SmAlO3 [Pnma] / revPBE / cell volume per atom 11.0 Å^3/atom [observed: volume = 10.46 Å³/atom (diffraction)]
PtAs2 [Pa-3] / DFT (r2SCAN) / cell volume per atom 18.1 Å^3/atom [observed: volume = 17.71 Å³/atom (diffraction)]